Q: What does r²SCAN give for Ca<sub>2</sub>Ir<sub>4</sub>InGe<sub>3</sub> in P-4m2 (under uniaxial strain of -2.4% in the [001] direction)?
A: The volume per atom is 19 Å³/atom.

Task: estimate the HSE06+D3(BJ) result for C<sub>3</sub>H<sub>20</sub>N<sub>4</sub>Se<sub>10</sub> in Fmm2.
Answer: volume per atom 15 Å³/atom

Task: estimate the r²SCAN+D3(BJ) result for Sb<sub>2</sub>Te<sub>3</sub> in P-3m1 (under uniaxial strain of +2% in the [1-100] direction).
Answer: volume per atom 34 Å³/atom
Experiment gives unstrained Sb2Te3 (R-3m) a volume of 31.97 Å³/atom (302 K, diffraction).

Q: What does r²SCAN+D3(BJ)-ATM+SOC give for TaPtSi in Pnma (-0.75% equibiaxial strain in (001))?
A: The volume per atom is 15 Å³/atom.

Task: estimate the PBEsol result for MgSnAs<sub>2</sub>O<sub>8</sub> in C2/m.
Answer: volume per atom 12 Å³/atom

Q: What does optB86b-vdW give for CrAu3 in P63/mmc (spins parallel)?
A: The volume per atom is 17 Å³/atom.

Q: What does PBEsol give for MnAu14Sn in P4/mmm?
A: The volume per atom is 17 Å³/atom.

Q: What does PBEsol+U give for ScAlSi<sub>2</sub> in P-3m1?
A: The volume per atom is 17 Å³/atom.

Q: What does MACE-MPA-0 (machine-learned potential) give for KU<sub>2</sub>Se<sub>6</sub> in Immm?
A: The volume per atom is 28 Å³/atom.
Experimentally, it has a volume of 27.17 Å³/atom (153 K, diffraction).

Q: What does HSE06 give for La2Zn5Sn3 in P-4m2?
A: The volume per atom is 23 Å³/atom.

Task: estimate the PBEsol result for GeSi<sub>4</sub>C<sub>2</sub> in R3m (+0.5% equibiaxial strain in (0001)).
Answer: volume per atom 14 Å³/atom

Q: What does PBEsol+U give for YPt<sub>4</sub>Ag in F-43m?
A: The volume per atom is 17 Å³/atom.

Task: estimate the HSE06 result for Cd<sub>3</sub>Mg<sub>3</sub>S<sub>4</sub>Se<sub>2</sub> in C2/m.
Answer: volume per atom 20 Å³/atom

Task: estimate the rigid-ion Morse (force field) result for Mg<sub>3</sub>ZnGe<sub>8</sub>O<sub>20</sub> in Pm.
Answer: volume per atom 10 Å³/atom

Task: estimate the PBEsol result for Cr<sub>5</sub>NiTe<sub>8</sub> in P2/m.
Answer: volume per atom 22 Å³/atom

Task: estimate the HSE06 result for HgZn<sub>4</sub>S<sub>2</sub>Se<sub>3</sub> in R3m (-2.4% equibiaxial strain in (10-10)).
Answer: volume per atom 22 Å³/atom

Q: What does rVV10 give for Zr<sub>3</sub>Se<sub>2</sub>Te<sub>4</sub> in P-3m1?
A: The volume per atom is 29 Å³/atom.

Q: What does r²SCAN give for Mn<sub>6</sub>Te<sub>5</sub>S in R3 (under uniaxial strain of +0.8% in the [11-20] direction)?
A: The volume per atom is 23 Å³/atom.

Task: estimate the rev-vdW-DF2 result for HfZr<sub>2</sub>Se<sub>3</sub>Te<sub>2</sub>S in Cm.
Answer: volume per atom 27 Å³/atom

Q: What does PBEsol give for FeCo10Ni in Pmm2 (at 10 GPa)?
A: The volume per atom is 10 Å³/atom.

Q: What does optB86b-vdW give for Hf<sub>2</sub>Ir<sub>3</sub>CuSi<sub>4</sub> in P-4m2?
A: The volume per atom is 15 Å³/atom.

Task: estimate the PET-OMat-S (machine-learned potential) result for Fe3Pd2Ni in Imma.
Answer: volume per atom 13 Å³/atom

Task: estimate the PBEsol result for Hf<sub>2</sub>CoSi<sub>2</sub> in C2/m (+1.5% equibiaxial strain in (001)).
Answer: volume per atom 15 Å³/atom

Q: What does r²SCAN+D3(BJ) give for Sn<sub>2</sub>PtS<sub>3</sub>Se<sub>3</sub> in P3m1 (under uniaxial strain of -0.5% in the [1-100] direction)?
A: The volume per atom is 23 Å³/atom.